We ran PBE+D3(BJ) on a 2D sheet of NbSnS₄ (C2/m) (2-layer stack) and found that its average nearest-neighbor distance is 2.475 Å, its vertical height h between the lowest and highest atoms is 8.593 Å and its average interlayer distance d is 5.635 Å.
We ran HSEsol on a Cl dopant on a Br site in K₂PdBr₄ (potassium tetrabromopalladate(II)) (P4/mmm) (sublattice concentration 1/16) (remark: doubtful) and found that its theoretical widest band gap in the vicinity of the Fermi level is 2.593 eV. Experiment gives undoped K2PdBr4 (P4/mmm) an optical gap of 1.82 eV (single crystal, 8 K, optical absorption).
When the (0001) LiZn₃ surface (P6₃/mmc) (d_slab = 4.4 Å) is calculated with PBEsol (remark: doubtful: it includes the strain energy of another functional's geometry), the specific surface energy is 0.9 J m⁻².
We ran PBEsol on an O dopant on a N site in anti-NiAs-type niobium nitride (sublattice concentration 1/18) and found that its lattice constant a is 2.956 Å, its unit-cell parameter c is 5.523 Å, its average distance from the dopant site to its 6 nearest neighbors is 2.229 Å and its relative variation of the volume per atom is 0.242 %.
When a Sr dopant on a Ca site in hR6-calcium disilicide (sublattice concentration 1/8) is calculated with r2SCAN, the ΔE_sub is 0.1 eV.
When GaAl₆SiAs₈ (Pmm2) (distant pair) is calculated with GFN1-xTB (tight binding) (remark: doubtful: it relaxed to a cell whose proportions differ from the given one's by over 8%), the pair binding energy (negative = bound) is -0.495 eV.
When a Bi dopant on a Sn site in SnSiC₂ (P6₃mc) (dopant: Bi, 25%) is calculated with PBE0 (remark: doubtful), the theoretical widest band gap in the vicinity of the Fermi level is 1.589 eV.
When the (11-20) SrPbTe₂ surface (R-3m) (d_slab = 9.4 Å) is calculated with PBE, the CBM depth below vacuum is 3.0 eV.
When CoIrCl6 (C2) is calculated with rev-vdW-DF2, the mean atomic volume is 21 Å³/atom.
We ran revPBE on the (100) WTiO₄ surface (Imm2) (d_slab = 4.0 Å) and found that its theoretical VBM–CBM gap is 0.4 eV.
When a neutral Zr vacancy defect (6-fold site) in eta-Zr₄Ru₂N (28-atom host supercell, chemical potentials taken from the elemental phases) is calculated with PBEsol, the defect formation enthalpy ΔH_f is 3.1 eV.
When a neutral Cd vacancy in BeCdSi2P4 (I-4) (32-atom cell) is calculated with r2SCAN (remark: doubtful: the moment doesn't fit the electron count, so bands are partly filled on this k-mesh), the cell spin magnetic moment is 1.795 Bohr magnetons and the largest local spin magnetic moment μ_spin is 0.197 Bohr magnetons.
We ran PBEsol on the (11-20) In₂GaAs₃ surface (P3m1) (d_slab = 8.4 Å) and found that its specific surface energy is 0.5 J m⁻².
We ran PBE on a 2D sheet of SnGeSe₂ (Pmc2₁) (3-layer stack) (remark: doubtful) and found that its CBM depth below vacuum is 4.3 eV.
We ran SevenNet-l3i5 (machine-learned potential) on PdNiAuAg (Cm) and found that its compression modulus is 141 GPa.
When a 2D sheet of Ga₂SeS (P-3m1) (2-layer stack) is calculated with PBE+D3(BJ), the average nearest-neighbor distance is 2.409 Å, the vertical height h between the lowest and highest atoms is 12.52 Å and the average interlayer distance d is 7.712 Å.
We ran PBE on the (100) HfSnO₄ surface (Cmmm) (d_slab = 10.3 Å) and found that its average nearest-neighbor distance is 2.037 Å, its distance between the top and bottom atomic planes of the slab is 9.395 Å and its shortest nearest-neighbor distance is 1.971 Å.
We ran vdW-DF-cx on the (110) surface of zinc-blende SiGe (F-43m) (7.9 Å film, hydrogen-capped) and found that its ionization potential (IP) is 4.6 eV.
When Si₄C₃Sn (P3m1) is calculated with PBEsol, the density of states within about 0.4 eV of the Fermi energy is 0.136 states/eV per atom.
We ran LDA on the (11-20) Ti₄CN₃ surface (R-3m) (d_slab = 6.0 Å) and found that its E_vac − E_F is 3.9 eV.
When ZrTaMo₂Si₈ (C222) is calculated with PET-OMAD-S (machine-learned potential), the compression modulus is 171 GPa.
We ran rSCAN on a 2D sheet of CrSBr (chromium sulfide bromide) (Pmmn) (1-layer) and found that its magnetic moment per atom is 1.0 μB/atom.
When neutral interstitial Ge in GeSi₃ (Amm2) (32-atom simulation cell, +0.75% equibiaxial strain parallel to (11-20)) is calculated with LDA, the theoretical energy separation between the highest filled and lowest empty states is 0.000 eV.
When Bi₂Cl₅F (I4/mmm) is calculated with PET-MAD-S 1.6 (machine-learned potential) (remark: doubtful: the cell and its end members may not have kept one structure), the mixing enthalpy with respect to Pm-3m BiF₃ and Pm-3m BiCl₃ is 11.12 meV per atom.